[r2SCAN] Hf2CrN3 (Immm), (001)-plane biaxial strain: +1.5%: lowest optical phonon at the zone centre (negative if imaginary) = 130.2 cm⁻¹
[LDA] AgInSb (Ima2): density of states within about 0.2 eV of the Fermi level = 0.406 states/eV per atom
[r2SCAN0] Cd4HgTe5 (I-4): calculated smallest direct gap = 1.994 eV; vs experiment: Cd4HgTe5 (alloy, F-43m): band gap 1.05 eV (300 K, optical transmission)
[WC] diiron boride (C2/m) (remark: doubtful: it includes the strain energy of another functional's geometry): energy of formation = -0.32 eV/atom; vs experiment: Fe2B (I4/mcm): formation enthalpy -71.13 kJ/mol (298 K)
[r2SCAN] tetragonal SrC2 (I4/mmm), +1% biaxial strain in the (100) plane, other dimensions held: mean distance to the nearest neighbour = 1.775 Å, shortest distance from Sr to its first shell of neighbours = 2.812 Å, longest distance from Sr to its first shell of neighbours = 2.984 Å
[r2SCAN] Co3N (P6322), +1.5% uniaxial strain along [0001], other dimensions held (remark: doubtful: the result may have an error that comes from the set-up or the analysis): lowest optical phonon at the zone centre (negative if imaginary) = -751.4 cm⁻¹
[SevenNet-0 (machine-learned potential)] In3Ga2As2P3 (R3m): volume = 25.4 Å³/atom
[SevenNet-l3i5 (machine-learned potential)] MgYPdCu (F-43m): volume = 18.9 Å³/atom
[HSE06] Ca6S5Se (C2/m), ε_[100] = -1%, uniaxial: calculated band gap = 3.26 eV
[PET-OMat-S (machine-learned potential)] InGa2P3 (I-4m2), (001)-plane biaxial strain: -1.2%: lowest optical phonon at the zone centre (negative if imaginary) = 70.77 cm⁻¹, mean lattice thermal conductivity at 300 K = 44.96 W/(m K), lattice thermal conductivity across the c axis at 300 K = 50.83 W/(m K), mean lattice thermal conductivity at 300 K with a single isotope of each element = 46.86 W/(m K)
[PBEsol] TiTaMnPt (F-43m): lowest optical phonon at the zone centre (negative if imaginary) = 107.1 cm⁻¹
[MACE-MPA-0 (machine-learned potential)] Ni2GaZn (P6_3/mmc): volume = 13.2 Å³/atom
[r2SCAN] GaAl5N6 (P3m1), ε_[0001] = -2%, uniaxial: lattice constant a = 3.115 Å, lattice constant c = 14.91 Å, density = 3.828 g/cm³, mean distance to the nearest neighbour = 1.875 Å, shortest distance from N to its first shell of neighbours = 1.860 Å, longest distance from N to its first shell of neighbours = 1.938 Å
[r2SCAN] CdGa4P4Se (R3m), [0001] axis strained by +1%, remaining dimensions unchanged: lowest optical phonon at the zone centre (negative if imaginary) = 38.35 cm⁻¹, mean electronic relative permittivity = 9.101, long-wavelength refractive index (mean over directions) = 3.017
[LDA] Ag2Al2Se3S (C2): volume = 22.5 Å³/atom
[PBEsol] MgHg2S3 (Immm), same cell size and shape as MgCd2S3 (remark: without LO-TO splitting): top optical phonon = 249 cm-1
[HISS] LaHS2 (P2_1/m), ε_[100] = -1%, uniaxial (remark: without LO-TO splitting): top optical phonon = 2783 cm-1
[HSE06] fluorite-type cobalt disilicide (Fm-3m): volume = 12.4 Å³/atom; vs experiment: volume 12.87 Å³/atom (diffraction)
[CHGNet 0.3.0 (machine-learned potential)] SrGeTa2O8 (C2/m) (remark: without LO-TO splitting): top optical phonon = 880 cm-1
[rev-vdW-DF2] TlBr2I (C2/m): volume = 36.8 Å³/atom
[PET-OMat-S (machine-learned potential)] Ti4InC2P (P-6m2): lowest optical phonon at the zone centre (negative if imaginary) = 74.45 cm⁻¹
[PET-MAD-S 1.6+D3(BJ) (machine-learned potential)] arsenic trifluoride (Pna2_1) (remark: without LO-TO splitting): top optical phonon = 689 cm-1
[LDA] tantalum pentoxide (Pmmn), ε_[010] = +1.5%, uniaxial: calculated smallest direct gap = 2.838 eV; vs experiment: unstrained Ta2O5 (Amm2): band gap 4.0 eV (powder, diffuse reflectance)
[PBEsol] InGa3N2As2 (R3m) (remark: without LO-TO splitting): top optical phonon = 554 cm-1
[MS1] MnPb (P213): net moment = 2.01 μB/atom
[HSE12s] Cr6PdPtN2 (Fm-3m), sheared by +2.25% between the [001] and [110] axes: net moment = 2.22 μB/atom
[r2SCAN] Sr3CaBr8 (I4/mmm), +1.5% uniaxial strain along [001]: energy relative to the unstrained cell = 1.404 meV/atom, uniaxial stress, positive in tension = 0.903 GPa
[r2SCAN] TiCo2Ge (Fm-3m), -1% biaxial strain in the (110) plane (remark: without LO-TO splitting): top optical phonon = 276 cm-1
[EAM (force field)] Ti2Ni5Pd (C222): shear modulus (Hill average) = 27.84 GPa, Young's modulus (Hill average) = 77.82 GPa, highest zone-centre vibration of the computed cell = 326.3 cm⁻¹, energy of mixing from TiPd3 and TiNi3 in the I4/mmm structure = 32.14 meV/atom, Poisson's ratio (Hill average) = 0.398, longitudinal speed of sound in a polycrystal = 4.551 km/s
[PBEsol] Cs3AsS3 (R3m): volume = 33.9 Å³/atom
[evGW0@r2SCAN] Ba3NiO4 (I4/mmm): calculated band gap = 2.52 eV
[PET-MAD-S 1.6 (machine-learned potential)] Cd4SSe2Te (P4mm): bulk modulus = 54 GPa